First-principles data

formula & space group & case & theory & remark & calculated VBM–CBM gap [eV] & experimental value \\
\hline
Ca4BaTe5 & No. 12 & - & B1WC & - & 2.19 & - \\
RuLaBa2O6 & No. 148 & ε = +2% along [11-20], all other strain components zero & mTASK & not the ground state & 1.54 & - \\
Zn2AuRu & No. 225 & - & hybrid DFT (HSE06) & - & 0.00 & - \\
BeK2O2 & No. 139 & - & evGW@r²SCAN & - & 6.21 & - \\
Al2PtTi & No. 225 & - & HISS & - & 0.00 & - \\
chalcopyrite silver gallium telluride & - & biaxially strained by +3% in the (110) plane & rev-vdW-DF2 & doubtful: the gap is so narrow that the bands may be crossed or inverted & 0.06 & unstrained AgGaTe2 (chalcopyrite, I-42d): band gap 1.32 eV (direct) \\
TiTa3C2 & No. 6 & - & DFT (LDA) & - & 0.00 & - \\
PtAgNaF6 & No. 149 & - & DD-PBE0 & - & 6.03 & - \\
Al4In2P3As3 & No. 156 & (0001) in-plane biaxial strain of +2%, no out-of-plane cell relaxation & PBE0 & - & 2.27 & - \\
BiRbSeTe & No. 160 & - & hybrid DFT (HSE06) & - & 1.70 & - \\
SrCaBr2 & R-3m & - & DFT (LDA) & - & 0.00 & - \\
MnS2 & R-3m & +3.6% biaxial strain in the (0001) plane, other dimensions held & DFT (r2SCAN) & - & 0.34 & unstrained MnS2 (Pa-3): band gap 2.0 eV (approximate value quoted from Zhou et al.) \\